Calculated properties

| Formula | Symmetry | System | Method | Remark | Result | observed |
|---|---|---|---|---|---|---|
| LaYAl$_2$O$_6$ | R32, No. 155 | - | HSE06 | - | calculated lowest direct band-gap energy E$_{dir}$ 6.257 eV | - |
| ScLuAl2O6 | P-3m1 | - | SevenNet-l3i5 (machine-learned potential) | - | shear modulus (VRH average) 92.22 GPa; VRH Young's modulus 237.6 GPa; elastic stiffness c11 284.4 GPa; elastic stiffness c12 132.9 GPa; elastic stiffness c13 142.8 GPa; elastic stiffness c33 274.8 GPa | - |
| titanium(IV) sulfide (TiS$_2$) | P$\bar{3}$m1, No. 164 | biaxially strained by +1% in the (0001) plane | GFN1-xTB (tight binding) | doubtful: it relaxed to a cell whose proportions differ from the given one's by over 8% | V/N 18 Å3/atom | unstrained TiS2 (P-3m1): volume 19.14 Å³/atom (diffraction) |
| YSc$_2$Ga$_2$N$_5$ | R$\bar{3}$m, No. 166 | - | PBEsol | without LO-TO splitting | highest-frequency Γ mode without LO–TO splitting 639 1/cm | - |
| CsHSO4 | P21/c | -0.8% uniaxial strain along [100] | SevenNet-0 (machine-learned potential) | - | strain-induced change in total energy 0.063 meV atom⁻¹; σ (uniaxial, tension positive) -0.153 GPa | - |
| ordered Ga$_{0.5}$Al$_{1.5}$S$_3$ | R3, No. 146 | - | RPBE | - | harmonic mean of the directional hole effective masses 0.673 m₀ | - |
| tetragonal PbTiO3 | P4mm | - | HSE06 | - | calculated lowest direct band-gap energy E$_{dir}$ 3.510 eV | - |
| KNaMnF4 | Amm2 | - | LDA | - | calculated energy gap 1.5 eV | - |